Simulation summary

At the PBE level, CrO$_2$W (space group P$\bar{6}$, hexagonal) shows a net magnetic moment μ of 0.77 μB per atom. According to PBE, CuSnO2 (space group I4mm) (remark: doubtful) has a net magnetic moment μ of 0.06 μB per atom. According to PBE, ordered Na$_{0.75}$Li$_{0.25}$FeS$_2$ (space group P1, triclinic) has a net magnetic moment μ of 0.00 μB per atom. According to PBE+U, Sr3MnFeO6 (space group R-3c) has a net magnetic moment μ of 0.64 μB per atom. According to PBEsol, CrN$_2$Ta (space group P4/mmm, tetragonal) has a net magnetic moment μ of 0.60 μB per atom. At the HSE06 level, spinel MnCr2S4 (space group Fd-3m) (remark: not the ground state) shows a net magnetic moment μ of 1.57 μB per atom. Measurements on it find a net moment of 0.176 μB/atom (roughly, in a non-collinear structure of the Yafet–Kittel type, at 1.8 K, by SQUID magnetometry, on a single crystal). According to PBEsol, bcc iron has a net magnetic moment μ of 2.14 μB per atom. Experiment gives it a saturation moment per atom of 2.22 μB (ground state). At the BLYP level, Ru$_6$Si$_6$Zr (space group P6/mmm, hexagonal) (remark: doubtful) shows a net magnetic moment μ of 0.00 μB per atom. At the PBEsol level, Na2CoSnO4 (space group C2/m) shows a net magnetic moment μ of 0.38 μB per atom. According to PBE, CoRh$_2$Si$_4$ (space group Pnma, orthorhombic) has a net magnetic moment μ of 0.00 μB per atom. According to PBE, HfZrMn2Si2 (space group P-62m) has a net magnetic moment μ of 0.56 μB per atom. At the r²SCAN+rVV10 level, CuRh (space group P6$_3$/mmc, hexagonal) (at the lattice parameters of CoCu) shows a net magnetic moment μ of 0.22 μB per atom. According to TPSS, MnO$_6$Sr$_2$Ti (space group P4/mmm, tetragonal) (remark: not the ground state) has a net magnetic moment μ of 0.30 μB per atom. According to vdW-DF2, FeRu (space group Cmmm, orthorhombic) has a net magnetic moment μ of 1.69 μB per atom. At the r2SCAN level, CoFeNiPt (space group Pmmm, orthorhombic) shows a net magnetic moment μ of 1.48 μB per atom. In the lab, Fe0.25Co0.25Ni0.25Pt0.25 (alloy, Fm-3m) shows a saturation moment per atom of 1.456 μB (50 K, isothermal magnetization curve). According to PBEsol, Fe$_3$Ni$_2$Re$_3$ (space group Amm2, orthorhombic) (at the lattice parameters of Re$_3$Fe$_3$Pt$_2$) (remark: doubtful) has a net magnetic moment μ of 0.61 μB per atom. According to LDA, Al$_3$CoNiRu (space group P4mm, tetragonal) (at the lattice parameters of RuIrNiAl$_3$) has a net magnetic moment μ of 0.00 μB per atom. According to PBEsol, FeLiMg$_{14}$O$_{16}$ (space group P4/mmm, tetragonal) has a net magnetic moment μ of 0.15 μB per atom. According to BLYP, AgCo$_2$Ni (space group I4/mmm, tetragonal) has a net magnetic moment μ of 1.00 μB per atom. According to PBE+U, GdGe₄Rh₄Sn₂ (space group I4̄2m) has a net magnetic moment μ of 0.00 μB per atom. At the PBE level, Co$_8$Mo$_3$Ti (space group P$\bar{4}$m2, tetragonal) shows a net magnetic moment μ of 0.34 μB per atom. According to PBEsol, MnFeCo2Ni4 (space group Pmm2) (+1% uniaxial strain along [100]) has a net magnetic moment μ of 1.42 μB per atom. According to PBEsol+U, rutile cobalt(II) fluoride (at the lattice parameters of MnF$_2$) has a net magnetic moment μ of 0.00 μB per atom. At the PBE level, EuO$_6$Ta$_2$ (space group P4/mmm, tetragonal) shows a net magnetic moment μ of 0.76 μB per atom. At the TPSS level, stannite CoCu$_2$S$_4$Si (P = 10 GPa) shows a net magnetic moment μ of 0.00 μB per atom. At the BLYP level, Co$_3$Cu (space group C2/m, monoclinic) shows a net magnetic moment μ of 1.23 μB per atom. According to PBEsol, Fe$_2$NiPt (space group Pmmm, orthorhombic) (-1.2% uniaxial strain parallel to [010]) has a net magnetic moment μ of 1.59 μB per atom. According to PBEsol, Mg2CuO3 (space group Immm) has a net magnetic moment μ of 0.11 μB per atom. According to PBE+U, CsCoTe2O8 (space group C2/m) has a net magnetic moment μ of 0.00 μB per atom. According to PBE, Co$_{11}$Ge$_5$Mn$_2$V$_2$ (space group R$\bar{3}$m, rhombohedral) has a net magnetic moment μ of 0.97 μB per atom. At the PBEsol level, AsBrFe$_2$ (space group P$\bar{6}$m2, hexagonal) (FM) shows a net magnetic moment μ of 0.95 μB per atom. According to PBEsol, Nb$_3$Se$_4$Te$_4$V (space group P3m1, trigonal) has a net magnetic moment μ of 0.07 μB per atom.